1. FeMo2 in No. 69, +2% strain applied along the [001] axis: PBE average volume per atom 15 Å3/atom
2. TiO2 in No. 62: PET-OMat-S (machine-learned potential) average volume per atom 17 Å3/atom; vs observed: TiO2 (P42/mnm): volume = 10.40 Å³/atom (diffraction)
3. Al5Co2Ru3 in No. 10, +1% strain applied along the [100] axis: PBE average volume per atom 13 Å3/atom
4. Al2FeBa2O6 in No. 12: PBE+U average volume per atom 15 Å3/atom